{"formula": "tetragonal SiS2", "sg": "I-42d", "case": "+0.8% biaxial strain in the (100) plane", "xc": "PBEsol on HSE06 bands + SOC", "electron mobility at 300 K (mean over directions) [cm²/(V s)]": 123.0, "electron mobility at 300 K (in the strained plane, on average) [cm²/(V s)]": 128.7, "electron mobility at 300 K (normal to the strained plane) [cm²/(V s)]": 111.4, "hole mobility at 300 K (mean over directions) [cm²/(V s)]": 22.46, "hole mobility at 300 K (in the strained plane, on average) [cm²/(V s)]": 20.49, "hole mobility at 300 K (normal to the strained plane) [cm²/(V s)]": 26.39}
{"formula": "MgTe", "sg": "P-3m1, #164", "xc": "PBEsol on HSE06 bands + SOC", "electron mobility at 300 K (mean over directions) [cm²/(V s)]": 196.8, "electron mobility at 300 K (in the basal plane) [cm²/(V s)]": 250.6, "electron mobility at 300 K (along c) [cm²/(V s)]": 89.22, "hole mobility at 300 K (mean over directions) [cm²/(V s)]": 86.12, "hole mobility at 300 K (in the basal plane) [cm²/(V s)]": 51.56, "hole mobility at 300 K (along c) [cm²/(V s)]": 155.3}
{"formula": "rock salt AlN", "xc": "PBEsol on HSE06 bands + SOC", "electron mobility at 300 K (mean over directions) [cm²/(V s)]": 817.3, "hole mobility at 300 K (mean over directions) [cm²/(V s)]": 71.17, "observed": "AlN (P63mc): electron mobility = 426 cm²/(V s), hole mobility = 14 cm²/(V s) (298 K)"}
{"formula": "Ga2O3", "sg": "R3m, #160", "xc": "PBEsol on HSE06 bands + SOC", "electron mobility at 300 K (mean over directions) [cm²/(V s)]": 213.3, "electron mobility at 300 K (in the basal plane) [cm²/(V s)]": 223.9, "electron mobility at 300 K (along c) [cm²/(V s)]": 192.2, "observed": "Ga2O3 (C2/m): electron mobility = 180 cm²/(V s); Ga2O3 (β, C2/m): electron mobility = 80 cm²/(V s) (single crystal, 1e+18 carriers per cm³, 298 K, Hall mobility, n-type, undoped, Verneuil-grown under reducing conditions, approximate), electron mobility = 184 cm²/(V s)"}
{"formula": "TiSiC2", "sg": "Cm", "xc": "PBEsol on HSE06 bands + SOC", "remark": "doubtful", "electron mobility at 300 K (mean over directions) [cm²/(V s)]": 266.5, "hole mobility at 300 K (mean over directions) [cm²/(V s)]": 37.13}
{"formula": "LiZnP", "sg": "P63mc, #186", "xc": "PBEsol on HSE06 bands + SOC", "electron mobility at 300 K (mean over directions) [cm²/(V s)]": 130.8, "electron mobility at 300 K (in the basal plane) [cm²/(V s)]": 116.5, "electron mobility at 300 K (along c) [cm²/(V s)]": 159.4, "hole mobility at 300 K (mean over directions) [cm²/(V s)]": 244.8, "hole mobility at 300 K (in the basal plane) [cm²/(V s)]": 110.5, "hole mobility at 300 K (along c) [cm²/(V s)]": 513.4, "observed": "LiZnP (F-43m): electron mobility = 5.7 cm²/(V s), electron mobility = 25 cm²/(V s) (1e+16 carriers per cm³, 295 K, Hall mobility, Hall effect), hole mobility = 25 cm²/(V s), hole mobility = 25 cm²/(V s) (295 K, Hall mobility, van der Pauw Hall effect)"}
{"formula": "ZnSiN2", "sg": "P3m1", "case": "at 12 GPa", "xc": "PBEsol on HSE06 bands + SOC", "electron mobility at 300 K (mean over directions) [cm²/(V s)]": 386.3, "electron mobility at 300 K (in the basal plane) [cm²/(V s)]": 407.5, "electron mobility at 300 K (along c) [cm²/(V s)]": 343.9, "hole mobility at 300 K (mean over directions) [cm²/(V s)]": 34.26, "hole mobility at 300 K (in the basal plane) [cm²/(V s)]": 44.15, "hole mobility at 300 K (along c) [cm²/(V s)]": 14.46}
{"formula": "MgGeN2", "sg": "R-3m, #166", "case": "-3% (10-10) biaxial strain", "xc": "PBEsol on HSE06 bands + SOC", "electron mobility at 300 K (mean over directions) [cm²/(V s)]": 346.7, "electron mobility at 300 K (in the strained plane, on average) [cm²/(V s)]": 307.0, "electron mobility at 300 K (normal to the strained plane) [cm²/(V s)]": 426.1, "hole mobility at 300 K (mean over directions) [cm²/(V s)]": 48.94, "hole mobility at 300 K (in the strained plane, on average) [cm²/(V s)]": 65.09, "hole mobility at 300 K (normal to the strained plane) [cm²/(V s)]": 16.63}